Calculated properties

yellow-phase RbSnI3 in Pnma | r²SCAN+rVV10 | bulk modulus 16 GPa
TlSbF6 in R-3 | r²SCAN+rVV10 | density 5.95 g/cm³ | energy above competing phases -167 meV/atom | cohesive energy 3.81 eV/atom
ZnAl2GeN4 in Pmn21 | HSE06 with spin-orbit coupling where it matters, averaged at 300 K, over all directions | mean hole mass in HSE06 1.68 mₑ
Fe2NiSi in F-43m | r2SCAN | shear modulus 94 GPa | Young's modulus 246 GPa
TaFeP in Pnma, (112) surface, no spin | r²SCAN+rVV10 | work function 4.5 eV
Ta3NbNi12 in P4/mmm | r2SCAN | density 11.57 g/cm³ | energy above competing phases 2 meV/atom | cohesive energy 5.71 eV/atom | states at Fermi level 0.37 per eV per atom
Mg2SeS in P-6m2 | r²SCAN+rVV10 | magnetic moment 0.0 μB per atom
antiperovskite Sr3BiN | DD-r²SCANH with spin-orbit coupling | theoretical band gap 0.8 eV; vs experiment: band gap 0.89 eV (powder, diffuse reflectance)
NaW3C2N2 in P63/mmc | r2SCAN | shear modulus 163 GPa | Young's modulus 401 GPa
Cs4TiO4 in P2_1/c | r2SCAN | magnetic moment 0.0 μB per atom
V2CdC in P-3m1 | r2SCAN | density 7.03 g/cm³ | energy above competing phases 43 meV/atom | cohesive energy 4.89 eV/atom | states at Fermi level 0.48 per eV per atom
CoSn8 in P-62m, face: (0 0 1) | r²SCAN+rVV10, with faces that a learned potential relaxed and DFT didn't | formation energy of a 5 nm particle, from slabs that a learned potential relaxed and DFT didn't 0.239 eV per atom
Sc4Hf3O12 in P-1 | r2SCAN | shear modulus 74 GPa | Young's modulus 192 GPa
Sc7VO12 in C2/c | HSE06 | volume 12 Å³ per atom
Pt2Ti13N12 in R-3m | r2SCAN | formation energy -1.8 eV per atom
V3OsBe8 (20-21) surface in P3m1 | r2SCAN | surface energy 3.2 J/m²
Lu2Fe3O7 in Pnnm | r2SCAN | theoretical band gap 0.0 eV
Co2NbIn in Fm-3m | r2SCAN | magnetic moment 0.5 μB per atom
Be4ThN4 in P4_2/mmc | r2SCAN | volume 10 Å³ per atom
Zr30Ag5In12Ga in I422 | PBEsol | shear modulus 30 GPa | Young's modulus 82 GPa
CdMnTeO6 (0001) surface in P312 | the study of adsorption in HSE06+D4 (starting from r²SCAN's structures) | adsorption energy of H2O by HSE06+D4 -1.12 eV | adsorption energy of NH3 by HSE06+D4 -1.36 eV | adsorption energy of H2O less that of NH3 by HSE06+D4 0.25 eV
LiGdCu8Sb6F48 in R-3 | HSE06 | theoretical band gap 1.1 eV
Bi8Se in P-3m1 | r²SCAN+D4 | formation energy 0.0 eV per atom
Na2LuBiTe4 in Imma, (001) surface | r²SCAN+rVV10 | surface energy 0.4 J/m²